First-principles data

According to GGA-PBEsol, orthorhombic NaLiRu2O4 (Fdd2) has a mean atomic volume of 9.2 A^3/atom.

At the GGA-PBEsol level, MnP-type NiGe shows a mean atomic volume of 13.1 A^3/atom. Experimentally, it has a volume of 13.40 Å³/atom (diffraction).

According to MACE-MPA-0 (machine-learned potential), tetragonal Rb2OsO4 (I-42m) (remark: doubtful: it relaxed to a cell whose proportions differ from the given one's by over 8%) has a mean atomic volume of 26.0 A^3/atom.

According to HSE, orthorhombic Rb2ZrSb2 (Ibam) has a mean atomic volume of 44.1 A^3/atom.

At the r2SCAN+D3(BJ) level, monoclinic HfZrV2S8 (C2/m) shows a mean atomic volume of 19.9 A^3/atom.

At the r²SCAN level, monoclinic Ba2GeO2Te2 (P2_1/m) shows a mean atomic volume of 26.6 A^3/atom.

According to GGA-PBEsol, orthorhombic CuPSe (Pnma) has a mean atomic volume of 19.0 A^3/atom.

At the vdW-DF level, monoclinic SnMoS4 (Cm) shows a mean atomic volume of 22.5 A^3/atom.